Simulation summary

Formula & Space group & Case & experiment & Method & Remark & Result \\
\hline
LaSc$_{2}$In$_{3}$N$_{6}$ & P3m1, trigonal & - & - & PET-OMat-S (machine-learned potential) & - & bulk modulus B 152 GPa \\
GaAl$_{2}$BP$_{4}$ & R3m, rhombohedral & - & - & r2SCAN & - & lowest ω$_{opt}$(Γ) (< 0 if imaginary) 80.61 cm-1 \\
Cd$_{4}$S$_{3}$Se & I4/mmm, tetragonal & -1% [100] uniaxial strain & - & r2SCAN & - & strain energy per atom 0.696 meV atom⁻¹; uniaxial normal stress (compression negative) -1.081 GPa \\
CuCd$_{2}$Zn$_{3}$O$_{6}$ & R3, rhombohedral & - & - & PBEsol & - & ΔH$_{f}$ -1.08 eV atom⁻¹ \\
LaIn$_{2}$ & Fd-3m, cubic & - & - & PBEsol & - & λ 0.719; electron mean free path (EMFP) at room temperature 4.587 nm \\
RbCdAs & P4/nmm, tetragonal & - & - & LAK & - & CBM effective mass 0.12 m_e \\
LaNiCuSi & P-6m2 & on the lattice of SrNiCuSi & - & rev-vdW-DF2 & - & near-Fermi-level density of states (DOS, window half-width ≈ 0.2 eV) 0.727 states/eV per atom \\
zinc telluride & C2/m, monoclinic & - & ZnTe (F-43m): band gap = 2.26 eV (bulk) & r2SCAN+D3(BJ) & - & computed E$_{g}$ 1.26 eV \\
BaYAg$_{2}$ & P4/mmm, tetragonal & - & - & r2SCAN & - & near-Fermi-level density of states (DOS, window half-width ≈ 0.4 eV) 0.786 states/eV per atom \\
B$_{4}$N$_{2}$PAs & P3m1, trigonal & - & - & HISS & - & lowest ω$_{opt}$(Γ) (< 0 if imaginary) 145.0 cm-1 \\
CsClF$_{6}$ & R-3m, rhombohedral & - & - & r2SCAN+rVV10 & doubtful & hole effective mass (harmonic mean over directions) 5.822 m_e \\
VWCN & P3m1, trigonal & - & - & PET-OMat-S (machine-learned potential) & - & bulk modulus B 338 GPa \\
RbNaAuSb & Ama2, orthorhombic & - & - & PBEsol & - & v$_{t}$ (polycrystal) 1.048 km s⁻¹; Debye temperature (elastic) 111.4 K \\
PrNiSi2 & Amm2 & - & - & MACE-MPA-0 (machine-learned potential) & - & mean atomic volume 20.6 Å^3/atom \\
Al$_{3}$Ga$_{2}$PAs$_{4}$ & Imm2, orthorhombic & - & - & HSE06 & - & unit-cell parameter a 3.988 Å; length of lattice vector b 3.989 Å; c lattice constant 28.19 Å; ρ 4.081 g/cm3; ⟨d$_{NN}$⟩ 2.436 Å; shortest bond length from P to its first coordination sphere 2.394 Å \\
orthorhombic tantalum(V) nitride & - & - & volume = 12.73 Å³/atom (diffraction) & PBEsol & - & mean atomic volume 12.7 Å^3/atom \\
BAsO4 & F-43m & on the lattice of BNbO4 & - & r2SCAN & - & ⟨d$_{NN}$⟩ 1.588 Å; average nearest-neighbor distance at the 4-coordinate As site 1.731 Å \\
K$_{3}$NaSe$_{4}$O$_{10}$ & Pm, monoclinic & at the lattice parameters of K$_{3}$NaS$_{4}$O$_{10}$ & - & r2SCAN & - & lowest ω$_{opt}$(Γ) (< 0 if imaginary) -93.93 cm-1; average high-frequency dielectric constant 3.016; directionally averaged long-wavelength refractive index 1.737 \\
Rb$_{3}$Ag$_{3}$Sb$_{2}$ & R-3m, rhombohedral & at the lattice parameters of Cs$_{3}$Ag$_{3}$Sb$_{2}$ & - & r2SCAN & - & computed E$_{g}$^dir 1.593 eV \\
AlSiP & P3m1, trigonal & - & - & PET-MAD-S 1.6+D3(BJ) (machine-learned potential) & - & mean atomic volume 20.3 Å^3/atom \\
TiVCSi & P-3m1, trigonal & - & - & PET-OMAD-S (machine-learned potential) & without LO-TO splitting & highest Γ-point phonon frequency 688 cm-1 \\
InAl$_{7}$N$_{5}$AsP$_{2}$ & Pm, monoclinic & - & - & MACE-MPA-0 (machine-learned potential) & - & G$_{Hill}$ 49.21 GPa; polycrystalline Young's modulus (Hill) 130.4 GPa; Γ-point frequency of the computational cell's topmost phonon branch 697.6 cm-1; formation energy referenced to the Pm phases of InAl$_{7}$N$_{5}$P$_{3}$ and InAl$_{7}$N$_{5}$As$_{3}$ -2.027 meV atom⁻¹; Poisson's ratio (Voigt–Reuss–Hill average) 0.326; Vickers hardness predicted by an empirical model 7.430 GPa \\
Mg$_{4}$PtAu$_{3}$Sb$_{4}$ & P-43m, cubic & - & - & PBEsol & - & Γ-point frequency of the computational cell's topmost phonon branch 245.5 cm-1; formation energy referenced to the F-43m phases of MgPtSb and MgAuSb -26.16 meV atom⁻¹ \\
Fe2Pd3Zn & P4/mmm & - & - & HSEsol & - & mean atomic volume 13.7 Å^3/atom \\
NaIn$_{2}$I$_{2}$Cl & C2/c, monoclinic & - & - & PBEsol & - & ΔH$_{f}$ -0.94 eV atom⁻¹ \\
indium antimonide & - & - & volume = 34.12 Å³/atom (diffraction) & r2SCAN & - & mean atomic volume 35.2 Å^3/atom \\
cubic Laves phase LaNi$_{2}$ & - & - & - & PBEsol & - & lowest ω$_{opt}$(Γ) (< 0 if imaginary) 104.2 cm-1 \\
Hf2TiVN & P4/mmm & - & - & MS-PBEl & - & near-Fermi-level density of states (DOS, window half-width ≈ 0.2 eV) 0.796 states/eV per atom \\
dititanium nitride & R-3m, rhombohedral & - & - & r2SCAN & - & near-Fermi-level density of states (DOS, window half-width ≈ 0.2 eV) 0.805 states/eV per atom; ⟨v$_{F}$⟩ 3.091 10⁵ m/s \\
ZrTa$_{3}$Si$_{3}$GeTe$_{4}$ & Cm, monoclinic & - & - & SOGGA11 & doubtful: it includes the strain energy of another functional's geometry & formation energy referenced to the I4mm phases of ZrTa$_{3}$Si$_{4}$Te$_{4}$ and ZrTa$_{3}$Ge$_{4}$Te$_{4}$ 1.809 meV atom⁻¹ \\
inverse perovskite Ti$_{3}$InN & - & uniaxially strained by +4.5% along [001], zero transverse strain & - & PBEsol & - & lowest ω$_{opt}$(Γ) (< 0 if imaginary) 160.6 cm-1 \\
Pd$_{3}$Cu$_{2}$Ag & P-3m1, trigonal & - & - & AM05 & doubtful: it includes the strain energy of another functional's geometry & formation energy referenced to the Pm-3m phases of PdCu and PdAg 36.92 meV atom⁻¹ \\